Simulation summary

| Formula | Symmetry | System | experiment | Method | Remark | Result |
|---|---|---|---|---|---|---|
| CdAs2 | I4122 | -0.8% uniaxial strain along [110] | - | M06-HF | - | theoretical minimum direct band gap 5.356 eV |
| AgF6GeTl | P312 | - | - | DFT-PBEsol | - | theoretical minimum direct band gap 2.926 eV |
| Sb2Te5 | Fdd2 | on the lattice of As2Te5 | - | hybrid DFT (HSE06) | doubtful: it relaxed to a cell whose proportions differ from the given one's by over 8% | theoretical minimum direct band gap 1.877 eV |
| InLiSe2 | P-4m2 | - | InLiSe2 (orthorhombic, Pna21): band gap 2.86 eV (direct) | DFT (LDA) | - | theoretical minimum direct band gap 1.042 eV |
| MgZnSSe | R3m | at 1.5 GPa | - | HISS | - | theoretical minimum direct band gap 3.265 eV |
| MgNaP | F-43m | on the lattice of NaMgAs | - | DFT (r2SCAN) | - | theoretical minimum direct band gap 1.785 eV |
| Mg3Sb2 | P-3m1 | +1.5% uniaxial strain along [0001], other dimensions held | - | PBE0 | - | theoretical minimum direct band gap 2.349 eV |
| AuBa2P | Fm-3m | - | - | HISS+SOC | - | theoretical minimum direct band gap 1.392 eV |
| As3Ca4Cs | P4/mmm | - | - | SCAN+rVV10 | - | theoretical minimum direct band gap 0.970 eV |
| Ga4SeTe3 | P3m1 | at 3 GPa | - | r2SCAN+D3(BJ) | - | theoretical minimum direct band gap 0.702 eV |
| KIrSe2 | P-3m1 | - | - | hybrid DFT (HSE06) | - | theoretical minimum direct band gap 2.218 eV; reciprocal of the direction-averaged inverse hole effective mass 1.002 mₑ |
| K2NaSb | F-43m | - | - | WC | - | theoretical minimum direct band gap 0.816 eV |
| wolframite InO4Ta | P2/c | - | - | GW (G0W0@r2SCAN) | - | theoretical minimum direct band gap 5.638 eV |
| CsRb2InBr4 | P2/m | +1.2% uniaxial strain along [010] | - | hybrid DFT (HSE06) | - | theoretical minimum direct band gap 4.118 eV |
| ilmenite NaNbO3 | - | - | NaNbO3 (Pbcm): smallest direct gap 4.45 eV (295 K, spectroscopic ellipsometry) | hybrid DFT (HSE06) | - | theoretical minimum direct band gap 5.639 eV |
| In5P2As3 | I-4m2 | - | In5P2As3 (alloy, F-43m): band gap 0.79 eV (film, 77 K, photoluminescence) | N12-SX | - | theoretical minimum direct band gap 0.864 eV |